With r2SCAN meta-GGA, we obtain for Ca9Mo2O9 (space group I4/mmm, #139) a volume per atom of 14 Å^3/atom.
Calculations on Ni3Te (space group Cmcm) with r2SCAN meta-GGA yield a volume per atom of 14 Å^3/atom.
With r2SCAN meta-GGA, we obtain for NaIrCdH6 (space group F-43m) a volume per atom of 9 Å^3/atom.
Calculations on CsK3LaBi3S8 (space group R-3m) with r²SCAN+rVV10 yield a volume per atom of 28 Å^3/atom.
With r2SCAN meta-GGA, we obtain for Zr8TiTa3Pd32Al14 (space group Cmm2, #35) a volume per atom of 16 Å^3/atom.
Calculations on HgAl2GeAs4 (space group I-42m, #121) with r²SCAN+rVV10 yield a volume per atom of 24 Å^3/atom.
With r2SCAN meta-GGA, we obtain for Y3O2 (space group P-3m1, #164) a volume per atom of 23 Å^3/atom.
Calculations on Ta3WSiB4 (space group Pmmn, #59) with r2SCAN meta-GGA yield a volume per atom of 11 Å^3/atom.
When Nb4N5 (I4/m) is measured, the volume is 11.28 Å³/atom (diffraction). With r2SCAN meta-GGA, we obtain for Nb4N5 (space group I4/m) a volume per atom of 11 Å^3/atom.
With r2SCAN meta-GGA, we obtain for Ba12Zr9Mo2O36 (space group P-3m1, #164) a volume per atom of 15 Å^3/atom.
In experiments on ZnMoO4 (P-1), the volume is 14.27 Å³/atom (diffraction). With r²SCAN+U, we obtain for ZnMoO4 (space group I-4) a volume per atom of 25 Å^3/atom.
With r²SCANh, we obtain for Ba3MoO6 (space group P4/m, #83) (no spin) a volume per atom of 17 Å^3/atom.
Calculations on TaNiBe (space group Imma, #74) with r2SCAN meta-GGA yield a volume per atom of 12 Å^3/atom.
Calculations on AgCu3I4 (space group Pnma, #62) with HSE06+D3 yield a volume per atom of 28 Å^3/atom.
With r2SCAN meta-GGA, we obtain for Zr5C4N (space group R-3m, #166) a volume per atom of 13 Å^3/atom.
Calculations on TlInF4 (space group C2/c, #15) with r2SCAN meta-GGA yield a volume per atom of 17 Å^3/atom.
Calculations on Sr7W5O22 (space group P-1, #2) with HSE06 hybrid DFT yield a volume per atom of 16 Å^3/atom.
Calculations on Na2SiTeSe2 (space group Cmc2_1, #36) with r2SCAN meta-GGA yield a volume per atom of 31 Å^3/atom.
Calculations on ScZrInB3 (space group P-3m1, #164) with r2SCAN meta-GGA yield a volume per atom of 13 Å^3/atom.
Calculations on Sr2CaTi3O9 (space group P4/mmm, #123) with r2SCAN meta-GGA yield a volume per atom of 12 Å^3/atom.
With r²SCAN+U, we obtain for Sr7Cu16HgO24 (space group Pmm2, #25) a volume per atom of 13 Å^3/atom.
Calculations on TlZnScSe3 (space group P63mc) with HSE06 hybrid DFT yield a volume per atom of 25 Å^3/atom.
With r²SCAN+rVV10, we obtain for NbTcO6 (space group P-42_1m, #113) a volume per atom of 12 Å^3/atom.
Calculations on Zr8Al5N4 (space group P63/m) with r2SCAN meta-GGA yield a volume per atom of 16 Å^3/atom.